Simulation summary

Formula, Symmetry, Case, Theory, Remark, Result, measured
Ti2FeCo9, P4/mmm, -, DFT (r2SCAN), doubtful, elastic constant C13 185.2 GPa; elastic constant C33 240.1 GPa; elastic constant C44 140.1 GPa; largest spin moment on one atom 3.015 μB; Poisson's ratio (Hill average) 0.335; longitudinal speed of sound in a polycrystal 5.985 km/s, -
ordered Mo0.5W0.5Al3, C2/m, -, revTPSS, -, density of states within about 0.2 eV of the Fermi level 0.439 states/eV per atom; largest spin moment on one atom 0.427 μB, -
CoAgInSb, Pmn21, on the lattice of CoNiInSb, DFT (PBEsol), -, density of states within about 0.2 eV of the Fermi level 0.443 states/eV per atom, -
Ba2CdP2, Cmc21, -, PET-MAD-S 1.6 (machine-learned potential), -, bulk modulus 42 GPa, -
rocksalt TiO, -, -, MACE-MPA-0 (machine-learned potential), -, bulk modulus 218 GPa, -
Co2Pd2Pt, I4mm, -, DFT (PBEsol), -, elastic constant C11 406.4 GPa; elastic constant C12 113.1 GPa; elastic constant C13 181.7 GPa; elastic constant C33 304.6 GPa; elastic constant C44 113.0 GPa; Poisson's ratio (Hill average) 0.320, -
HfS5, Cmcm, -, DFT (r2SCAN), doubtful: it includes the strain energy of another functional's geometry, energy of formation -0.78 eV per atom, -
VNiSi, Pnma, -, DFT (r2SCAN), -, lattice constant a 5.975 Å; lattice constant b 3.492 Å; lattice constant c 6.886 Å; density 6.367 g/cm³; mean distance to the nearest neighbour 2.330 Å; shortest distance from V to its first shell of neighbours 2.505 Å, "a = 5.956 Å (powder, Guinier X-ray diffraction, on the paper's own axes)"
Co6PdNi, Pmm2, -, DFT (PBEsol), -, energy of formation 0.04 eV per atom, -
y-Y2Si2O7, -, "+1% (010) biaxial strain, out-of-plane dimension fixed", DFT (PBEsol), -, calculated band gap 5.11 eV, -
FeCo3Si2, C2/m, under an applied pressure of 2.5 GPa, HSE12s, -, net moment 1.17 μB per atom, -
orthopyroxene MgGeO3, -, "-2.25% (001) biaxial strain, out-of-plane dimension fixed", DFT (PBEsol), -, lowest optical phonon at the zone centre (negative if imaginary) 51.48 cm⁻¹, -
ordered Cs0.5Rb0.5Na2As, Pmm2, -, DFT (PBEsol), -, density 2.955 g/cm³; mean distance to the nearest neighbour 3.179 Å; lattice constant a 5.074 Å; lattice constant b 6.872 Å; lattice constant c 7.417 Å; mean distance from the Na site to its 6 nearest neighbours 3.027 Å, -
YCu4Al2, I4/mmm, (001) in-plane biaxial strain of -3.6%, PET-MAD-S 1.6 (machine-learned potential), -, "energy relative to the unstrained cell 36.40 meV/atom; mean in-plane stress, positive in tension -11.80 GPa", -
Cd2SnSe3, P-3m1, -, MACE-MPA-0 (machine-learned potential), -, volume 25.0 Å³ per atom, -
CoPSe, P21/c, +2.4% biaxial strain in the (100) plane, DFT (r2SCAN), -, volume 15.5 Å³ per atom, -